{"formula": "monoclinic TaPtTe4", "sg": "No. 10", "xc": "DFT (PBE)", "remark": "doubtful: it includes the strain energy of another functional's geometry", "E_f [eV per atom]": -0.22}
{"formula": "orthorhombic HfNb2O6", "sg": "No. 21", "xc": "DFT (LDA)", "remark": "doubtful: it includes the strain energy of another functional's geometry", "E_f [eV per atom]": -2.75}
{"formula": "NiAs-type chromium antimonide", "sg": "No. 194", "case": "started as P63/mmc", "xc": "MACE-MPA-0 (machine-learned potential)", "E_f [eV per atom]": 0.09, "experiment": "formation enthalpy = -5.999 kJ/mol (powder, 298 K, high-temperature direct synthesis calorimetry)"}
{"formula": "HfSiN2O", "sg": "Cc", "xc": "DFT (LDA)", "E_f [eV per atom]": -2.16}
{"formula": "hexagonal LaIr3B2", "sg": "No. 191", "xc": "DFT (PBEsol)", "E_f [eV per atom]": -0.66}
{"formula": "cubic perovskite KPbCl3", "xc": "WC", "remark": "doubtful: it includes the strain energy of another functional's geometry", "E_f [eV per atom]": -1.43}
{"formula": "calcite-type aluminum orthoborate", "sg": "No. 167", "xc": "DFT (PBEsol)", "E_f [eV per atom]": -2.79}
{"formula": "Ag3Pt3Si2", "sg": "Pmmm", "xc": "DFT (LDA)", "E_f [eV per atom]": -0.13}
{"formula": "tetragonal LaYAl2O6", "sg": "No. 123", "xc": "DFT (r2SCAN)", "remark": "doubtful: it includes the strain energy of another functional's geometry", "E_f [eV per atom]": -3.54}
{"formula": "rhombohedral ReSTe", "sg": "No. 160", "xc": "PBE+D3(BJ)", "E_f [eV per atom]": -0.12}
{"formula": "MoOs2Al", "sg": "Fm-3m", "xc": "MACE-MPA-0 (machine-learned potential)", "E_f [eV per atom]": -0.14}
{"formula": "orthorhombic TaNbSb2", "sg": "No. 44", "xc": "DFT (PBEsol)", "E_f [eV per atom]": -0.11}
{"formula": "SiC", "sg": "R3m", "xc": "optB86b-vdW", "remark": "doubtful: it includes the strain energy of another functional's geometry", "E_f [eV per atom]": 0.49, "experiment": "SiC (β, cubic, F-43m): formation enthalpy = -65.3 kJ/mol (298 K)"}
{"formula": "Tl2Ga2SSe3", "sg": "P3m1", "xc": "PBE+D4", "remark": "doubtful: it includes the strain energy of another functional's geometry", "E_f [eV per atom]": -0.34}
{"formula": "trigonal SnSi7C8", "sg": "No. 156", "xc": "RPBE", "remark": "doubtful: it includes the strain energy of another functional's geometry", "E_f [eV per atom]": 0.00}
{"formula": "sinoite (disilicon dinitride oxide)", "xc": "DFT (r2SCAN)", "E_f [eV per atom]": -1.83, "experiment": "formation enthalpy = -888 kJ/mol (powder, 298.15 K, Knudsen-cell mass spectrometry)"}
{"formula": "In4PAs3", "sg": "Cm", "xc": "PW91", "E_f [eV per atom]": -0.25}
{"formula": "Al8P3As5", "sg": "Cm", "case": "Cm order with 33% unlike pairs", "xc": "WC", "remark": "doubtful: it includes the strain energy of another functional's geometry", "E_f [eV per atom]": -0.50}
{"formula": "Sr6FeIr2O12", "sg": "C2/m", "xc": "PBE+U", "E_f [eV per atom]": -2.46}
{"formula": "tetragonal Au2Ga3Al3", "sg": "No. 115", "xc": "PET-MAD-S 1.6 (machine-learned potential)", "E_f [eV per atom]": -0.05}
{"formula": "Nd2Cu9Mn3As7", "sg": "Pm", "xc": "DFT (PBE)", "E_f [eV per atom]": -0.32}
{"formula": "monoclinic Hg4SSe3", "sg": "No. 8", "xc": "DFT (LDA)", "E_f [eV per atom]": -0.21}
{"formula": "VPtNi2Si4", "sg": "Pm", "xc": "DFT (PBEsol)", "E_f [eV per atom]": -0.38}
{"formula": "HgCd3S2Te2", "sg": "P3m1", "xc": "DFT (PBEsol)", "E_f [eV per atom]": -0.37}